Calculated properties

[PET-OMat-S (machine-learned potential)] ordered Ge₀.₅Sn₂.₅N₄ (#166): bulk modulus = 161 GPa
[DFT-LDA] IrMn (#123), -3% uniaxial strain along [110]: volume = 12 Å³/atom; vs measured: unstrained IrMn (P4/mmm): volume = 13.53 Å³/atom (diffraction)
[PBE+U] CsMnI₃ (#194): largest spin moment on one atom = 4.575 μB; vs measured: ordered moment = 3.7 μB (powder, for Mn, neutron diffraction)
[PBE+U] Mg₂CrGaO₅ (#194): energy of formation = -2.6 eV/atom
[r2SCAN meta-GGA] ordered In₀.₇₅Al₀.₂₅P (#8), on the lattice of Ga3AlP4: mean distance to the nearest neighbour = 2.318 Å, mean distance from the In site to its 4 nearest neighbours = 2.403 Å
[r2SCAN meta-GGA] PbZrO₃ (#38), +1.6% biaxial strain in the (001) plane: hole mass (harmonic mean over directions) = 0.636 m_e, mean in-plane stress, positive in tension = 4.204 GPa
[DFT (PBE)] AgCuF₂ (#123): energy of formation = -0.8 eV/atom
[MACE-MPA-0 (machine-learned potential)] InB₄Sb₅ (#160): volume = 21 Å³/atom
[PET-OMat-S (machine-learned potential)] CdGeNBi (#156): energy of formation = 0.4 eV/atom
[DFT (PBEsol)] ordered Hf₀.₅Zr₀.₅O₂, 2D sheet, +1% uniaxial strain in its plane, at right angles to a shortest lattice vector: energy relative to the unstrained cell = 1.354 meV/atom, uniaxial stress, positive in tension = 1.583 N/m
[MACE-MPA-0 (machine-learned potential)] CSi₃O₈ (#65): volume = 8 Å³/atom
[PET-OMat-S (machine-learned potential)] brannerite-type CdV₂O₆ (#12), +3% biaxial strain in the (010) plane: volume = 13 Å³/atom; vs measured: unstrained CdV2O6 (C2/m): volume = 12.01 Å³/atom (diffraction)
[rev-vdW-DF2] Cu₂TlS₂ (#139): energy of formation = -0.3 eV/atom
[DFT (PBE)] RuCoNiSi₆ (#156), at 4.5 GPa: density of states within about 0.2 eV of the Fermi level = 0.349 states/eV per atom
[MACE-MPA-0 (machine-learned potential)] CuInSe₂ (#38): volume = 25 Å³/atom; vs measured: CuInSe2 (I-42d): volume = 24.26 Å³/atom (diffraction)
[PBE+D3(BJ)] AgBiO₂ (#99): volume = 15 Å³/atom
[DFT (PBEsol)] ordered Cd₀.₅Zn₀.₅O (#26), +2.25% biaxial strain in the (010) plane, other dimensions held (remark: without LO-TO splitting): top optical phonon = 489 cm-1
[MACE-MPA-0 (machine-learned potential)] NaCl-type TmN (remark: not the ground state; without LO-TO splitting): top optical phonon = 226 cm-1
[DFT-LDA] Mn2Fe5PtB4 (Pm): volume = 9 Å³/atom
[optB88-vdW] beta-NiAl: density of states within about 0.2 eV of the Fermi level = 0.419 states/eV per atom, mean Fermi velocity = 7.406 10⁵ m/s, shear modulus (Hill average) = 70.66 GPa, Young's modulus (Hill average) = 184.1 GPa, elastic constant C11 = 205.4 GPa, elastic constant C12 = 131.0 GPa; vs measured: shear modulus = 71.5 GPa (B2, 298 K), Young's modulus = 206 GPa (B2), C11 = 204.6 GPa (single crystal), C12 = 143 GPa (B2, single crystal, 298 K)
[DFT (PBE)] ordered Ga₀.₅Al₀.₅Sb (#160), +1.5% biaxial strain in the (0001) plane: strain normal to the (0001) plane = -0.707 %
[r2SCAN+D3(BJ)] WSeTe, 2D sheet, +2% biaxial strain in its plane: mean electron mass = 0.32 m_e
[DFT-LDA] TiS₂ (#164), +1.5% biaxial strain in the (0001) plane: lowest optical phonon at the zone centre (negative if imaginary) = 170.9 cm⁻¹
[DFT (PBEsol)] Ga₂AlAs₃ (#156), +1.2% biaxial strain in the (0001) plane: lattice constant a = 4.044 Å, lattice constant c = 19.65 Å, density = 4.668 g/cm³, mean distance to the nearest neighbour = 2.466 Å, shortest distance from As to its first shell of neighbours = 2.463 Å, strain normal to the (0001) plane = -0.489 %
[r2SCAN meta-GGA] NbO₂ (#88), -1.6% uniaxial strain along [001]: calculated smallest direct gap = 0.810 eV
[rev-vdW-DF2] GaAlNSb (#160): density of states within about 0.2 eV of the Fermi level = 0.211 states/eV per atom, mean Fermi velocity = 10.44 10⁵ m/s
[GLLB-SC] GeSi2 (I-4m2), +2% uniaxial strain along [001], other dimensions held: hole mass (harmonic mean over directions) = 0.175 m_e
[PET-OMat-S (machine-learned potential)] BaTiPCl (R3m): volume = 25 Å³/atom
[DFT-LDA] SnO2 (Pbcn), on the lattice of TiO2: mean electron mass = 0.25 m_e; vs measured: unstrained SnO2 (P42/mnm): electron mass = 0.3 m_e (density-of-states)
[rigid-ion Morse (force field)] Ba₂CaSn₃O₉ (#164): elastic constant C44 = 87.62 GPa, Poisson's ratio (Hill average) = 0.256, longitudinal speed of sound in a polycrystal = 6.463 km/s, transverse speed of sound in a polycrystal = 3.701 km/s, elastic Debye temperature = 511.8 K
[r2SCAN+rVV10] Ge2Ga2Te5 (P-3m1), +3% biaxial strain in the (0001) plane: volume = 28 Å³/atom
[DFT (PBEsol)] ZrZnP (P-62m): volume = 16 Å³/atom